Simulation summary

When Ge5Si3 (P3m1) (+1.6% uniaxial strain along [1-100], other dimensions held) is calculated with PBE0, the calculated smallest direct gap is 1.520 eV.

We ran LDA on AgInAsCl (No. 24) ((001)-plane biaxial strain: -0.5%) (remark: doubtful: the gap is so narrow that the bands may be crossed or inverted) and found that its calculated smallest direct gap is 0.359 eV.

When a two-dimensional (2D) nanosheet of Ga2SeS (strained -1% along both in-plane axes) is calculated with PBEsol, the calculated smallest direct gap is 2.410 eV.

When MgZnO2 (No. 115) is calculated with SCAN, the calculated smallest direct gap is 2.463 eV. Experimentally, MgZnO2 (alloy, P63mc) has a band gap of 4.5 eV (film).

We ran WC on a two-dimensional (2D) nanosheet of HfSe2 and found that its calculated smallest direct gap is 1.464 eV.

When SrTiN2 (P4/nmm) (at 20 GPa) is calculated with HSE06, the calculated smallest direct gap is 1.663 eV. In the lab, SrTiN2 (P4/nmm) at ambient pressure shows a band gap of 1.63 eV (polycrystal, optical absorption edge).

We ran RPBE on Ga2LuAlO6 (R3) (+1% uniaxial strain along [0001]) and found that its calculated smallest direct gap is 3.526 eV.

When WMoSe4 (P-6m2) is calculated with PBE0, the calculated smallest direct gap is 2.497 eV. When WMoSe4 (alloy, P63/mmc) is measured, the smallest direct gap is 1.6 eV (80 K, reflectance).

We ran HSE06@PBE on GaAl5As6 (No. 8) and found that its calculated smallest direct gap is 2.202 eV.

We ran HSE06 on CdCr2S4 thiospinel (↑↓↑↓ spin stacking of (001) planes) and found that its calculated smallest direct gap is 2.681 eV and its largest spin moment on one atom is 2.823 μB. In experiments on CdCr2S4 (normal cubic spinel, Fd-3m), the ordered moment is 3 μB (single crystal, for Cr, 2 K, SQUID magnetometry).

When La2TaSbO8 (No. 8) ((010)-plane biaxial strain: +2%) is calculated with HSE06+D3(BJ), the calculated smallest direct gap is 5.093 eV.

We ran HSE06@PBE on AlB7N8 (P-6m2) (at 1.5 GPa) and found that its calculated smallest direct gap is 3.954 eV.